Calculated properties

Q: What does PET-OMat-S (machine-learned potential) give for Ti3NiN (space group No. 63)?
A: The formation energy is -0.99 eV/atom.

Q: What does N12 give for PtRhCu10 (space group C2/m)?
A: The formation energy is -0.04 eV/atom.

When BaAgSb (P63/mmc) is measured, the volume is 30.99 Å³/atom (diffraction).
Q: What does GGA-PBEsol give for BaAgSb (space group No. 194)?
A: The volume is 30.4 Å³/atom.

Q: What does HSE give for YNbN2 (space group No. 194) (+3% (0001) biaxial strain)?
A: The volume is 12.5 Å³/atom.

Task: estimate the r²SCAN result for NbNS (space group Immm) (remark: without LO-TO splitting).
Answer: highest zone-center phonon frequency 950 cm-1

Q: What does MACE-MPA-0 (machine-learned potential) give for Zr6CSb (space group No. 148)?
A: The formation energy is -0.41 eV/atom.

Q: What does GGA-PBEsol give for TaWMo2P4 (space group Pmm2)?
A: The volume is 14.5 Å³/atom.

Task: estimate the GGA-PBEsol result for InHHfF6 (space group No. 1).
Answer: lowest optical phonon at the zone centre (negative if imaginary) 28.06 cm⁻¹, mean electronic relative permittivity 2.365 and long-wavelength refractive index (mean over directions) 1.538